Formula, Space group, Case, Theory, Remark, Result, expt.
VMoPt4, "Pmmm, no. 47", with the lattice vectors of NbMoPt4, r²SCAN, without LO-TO splitting, highest phonon wavenumber at q = 0 (without LO–TO splitting) 206 cm^-1, -
InAl3Sb2P2, "P3m1, no. 156", +1.5% [1-100] uniaxial strain, HSE, -, ⟨ε⊥⟩ -0.355 %, -
Zr2WGe2Si4, C222, -, r²SCAN, -, computed electronic band gap 0.00 eV, -
Lu3ScC2F4, "Cm, no. 8", -, rVV10, doubtful, hole effective mass mh* harmonically averaged over directions 0.855 m0, -
Ir2PtNiAl2, "P4mm, no. 99", with the lattice vectors of Co2PtNiAl2, vdW-DF2, -, average DOS within approximately ±0.2 eV of the Fermi level 0.692 states/eV per atom, -
Hf2AlC, R-3m, -, GGA-PBEsol, -, Debye temperature from elastic constants 405.0 K, -
rhombohedral perovskite LaCuO3, -, (10-10) in-plane biaxial strain of -0.5%, PET-OMAD-S (machine-learned potential), -, softest optical mode frequency at q = 0 (negative if unstable) 92.97 cm^-1, -
Zr2AlN3, "Immm, no. 71", -, r²SCAN, -, average DOS within approximately ±0.2 eV of the Fermi level 0.243 states/eV per atom, -
ZrSc2Pt3Pd3In3, "Imm2, no. 44", (100) in-plane biaxial strain of -2%, PET-MAD-S 1.6 (machine-learned potential), -, softest optical mode frequency at q = 0 (negative if unstable) -50.45 cm^-1, -
V5WN6, "P-62m, no. 189", -, SCAN+rVV10, doubtful: it includes the strain energy of another functional's geometry, energy relative to the composition-weighted average of WN and VN in their P-6m2 forms -68.59 meV/atom, -
PbSnSSe, "R3m, no. 160", -, mBJ, doubtful, effective mass of electrons 0.16 m0, -
FeAuNi, I4mm, -, SCAN, doubtful: it includes the strain energy of another functional's geometry, formation energy from the elements -0.02 eV per atom, -
2H-MoTe2, "P63/mmc, no. 194", -, r²SCAN+rVV10, -, lattice constant a 3.546 Å; lattice constant c 14.20 Å; ρ_calc 7.539 g/cm³; nearest-neighbor distance averaged over all atoms 2.724 Å; minimum first-shell distance around Te 2.724 Å; maximum distance from Te to its first-shell neighbors 2.724 Å, "a = 3.519, c = 13.963 Å (2H hexagonal, powder, 300 K, X-ray pair distribution function refinement), density = 7.7 g/cm³ (hexagonal, 298 K)"
CaAg4Sb2, "R-3m, no. 166", -, DFT-LDA, -, computed electronic band gap 0.00 eV, -
Pb2Zn3S2Te3, "R3m, no. 160", -, DFT-LDA, -, computed Eg^dir 0.496 eV, -
BeMg3S4, P-43m, -, r²SCAN+D4, -, ε(0) 6.8, -